{"formula": "HgCd₂Se₃", "sg": "P3m1, trigonal", "xc": "PBEsol+D3(BJ)", "remark": "doubtful: the gap is so narrow that the bands may be crossed or inverted", "theoretical band-gap energy [eV]": 0.13}
{"formula": "ferroelectric orthorhombic hafnium dioxide", "case": "applied [100]–[010] shear of +1.5%", "xc": "GGA-PBEsol", "m_e* [m₀]": 1.84}
{"formula": "InCuPI", "sg": "I2₁2₁2₁, orthorhombic", "case": "+1.5% (100) biaxial strain", "xc": "GGA-PBEsol", "largest I–ligand distance in the first coordination shell [Å]": 3.023, "out-of-plane strain ε_⊥ for the (100) orientation [%]": -1.949}
{"formula": "Mg2ZnO3", "sg": "P-3m1", "case": "-1% uniaxial strain along [0001]", "xc": "GGA-PBEsol", "static k value": 13.6}
{"formula": "Sn2SbTaO6", "sg": "Pmm2", "xc": "GGA-PBE", "N(E) within ~0.2 eV of E_F [states/eV per atom]": 0.226}
{"formula": "K2ClBr", "sg": "P4/mmm", "xc": "DFT-LDA", "mean atomic volume [Å3/atom]": 26.3}
{"formula": "CuMg₂CdO₄", "sg": "Pm, monoclinic", "xc": "GGA-PBEsol", "mean bond length between the Cu site and its 4 nearest neighbours [Å]": 2.002}
{"formula": "Pb₅Se₃Te₂", "sg": "C2/m, monoclinic", "xc": "GGA-PBEsol", "remark": "doubtful: it relaxed to a cell whose proportions differ from the given one's by over 8%", "theoretical band-gap energy [eV]": 0.36}
{"formula": "VHfO₄", "sg": "Pmn2₁, orthorhombic", "xc": "GGA-PBE", "remark": "doubtful: it includes the strain energy of another functional's geometry", "E − E(I4̄m2) [meV atom⁻¹]": -7.45}
{"formula": "GeSn₃S₅Se₃", "sg": "Pm, monoclinic", "xc": "PBE+D3(BJ)", "remark": "doubtful", "m_e* [m₀]": 0.38}
{"formula": "WHfO₄", "sg": "P4/mmm, tetragonal", "xc": "LAK", "heat of formation [eV atom⁻¹]": -2.70}
{"formula": "Nb₃TaC₂N₂", "sg": "Pmm2, orthorhombic", "case": "+1.5% (001) biaxial strain", "xc": "GGA-PBEsol", "mean atomic volume [Å3/atom]": 11.2}
{"formula": "CaRb₂H₄", "sg": "I4/mmm, tetragonal", "case": "-2% (110) biaxial strain", "xc": "GGA-PBEsol", "hole eff. mass (directional harmonic avg.) [m₀]": 1.282, "strain energy E_s [meV atom⁻¹]": 2.475, "mean in-plane stress σ_∥ (positive = tensile) [GPa]": -0.912}
{"formula": "CoMnLu", "sg": "Imma, orthorhombic", "case": "constrained to the ScMnCo lattice", "xc": "GGA-PBEsol", "N(E) within ~0.2 eV of E_F [states/eV per atom]": 0.914, "electron spin polarization in an energy window around E_F [%]": 9.63, "highest spin magnetic moment among all atomic sites [Bohr magnetons]": 0.823}
{"formula": "In3GaSe2S2", "sg": "P3m1", "case": "-2% biaxial strain in the (0001) plane", "xc": "PBEsol+D3(BJ)", "theoretical minimum vertical band gap [eV]": 0.845}
{"formula": "SnTiTe₄", "sg": "P3m1, trigonal", "xc": "rev-vdW-DF2", "heat of formation [eV atom⁻¹]": -0.36}
{"formula": "beta-cristobalite SiO2", "sg": "I-42d", "case": "+1.5% biaxial strain in the (001) plane", "measured": "unstrained SiO2 (P3221): volume = 12.56 Å³/atom (diffraction)", "xc": "non-SCC DFTB (tight binding)", "mean atomic volume [Å3/atom]": 14.4}
{"formula": "Cd2SSe", "sg": "P3m1", "case": "P3m1 order with 17% unlike pairs", "xc": "GGA-PBEsol", "mean atomic volume [Å3/atom]": 26.5}
{"formula": "AgLiO₂", "sg": "C2/m, monoclinic", "case": "P = 10 GPa", "xc": "GGA-PBEsol", "theoretical minimum vertical band gap [eV]": 0.996}
{"formula": "GaLuO₃", "sg": "P3m1, trigonal", "case": "(0001) plane strained biaxially by -3.6%, remaining dimensions unchanged", "xc": "GGA-PBE", "theoretical minimum vertical band gap [eV]": 1.529}
{"formula": "Cr₂Y₃Si₃", "sg": "Cmcm, orthorhombic", "xc": "GGA-PBE", "magnetization M [μB/atom]": 0.59}
{"formula": "Al4TeSe2S", "case": "sheet, +4% uniaxial strain in its plane, at right angles to a shortest lattice vector", "xc": "PBE0@PBE", "theoretical minimum vertical band gap [eV]": 3.031}
{"formula": "CuAg₃Cl₄", "sg": "R3̄m, rhombohedral", "xc": "PBE+D3(BJ)", "remark": "doubtful: it includes the strain energy of another functional's geometry", "heat of formation [eV atom⁻¹]": -0.41}
{"formula": "stannite-type CdCu₂SiTe₄", "case": "uniaxial ε_[110] = +2.4%, ε_⊥ = 0", "xc": "GGA-PBEsol", "remark": "doubtful", "uniaxial tensile stress (negative in compression) [GPa]": 2.146}
{"formula": "In₂ScB₃N₆", "sg": "P31m, trigonal", "xc": "GGA-PBEsol", "mean atomic volume [Å3/atom]": 10.0}
{"formula": "Zn₂Mg₅O₇", "sg": "R3̄m, rhombohedral", "case": "uniaxial [112̄0] strain of -1.5%", "xc": "optB88-vdW", "m_e* [m₀]": 0.34}
{"formula": "γ-Nb₄N₃", "case": "+1% (001) biaxial strain", "xc": "AM05", "N(E) within ~0.2 eV of E_F [states/eV per atom]": 0.406}
{"formula": "VInP₂I₂", "sg": "P6̄m2, hexagonal", "xc": "vdW-DF-cx", "mean atomic volume [Å3/atom]": 25.7}
{"formula": "niobium subcarbide", "sg": "Fd3̄m, cubic", "measured": "Nb2C (hexagonal): density = 7.8 g/cm³ (298 K)", "xc": "GGA-PBEsol", "density [g/cm^3]": 7.903, "mean NN distance [Å]": 2.168, "lattice parameter a [Å]": 8.729, "mean bond length between the Nb site and its 3 nearest neighbours [Å]": 2.168}
{"formula": "SnGe", "sg": "F4̄3m, cubic", "case": "-0.5% (110) biaxial strain", "xc": "GFN1-xTB (tight binding)", "strain energy E_s [meV atom⁻¹]": 0.386, "mean in-plane stress σ_∥ (positive = tensile) [GPa]": -0.465}
{"formula": "ZnMgO₂", "sg": "P3m1, trigonal", "xc": "GGA-PBEsol", "static k value": 7.6}
{"formula": "Ti₃ZrSi₄", "sg": "Pmmm, orthorhombic", "xc": "LAK", "N(E) within ~0.2 eV of E_F [states/eV per atom]": 0.495}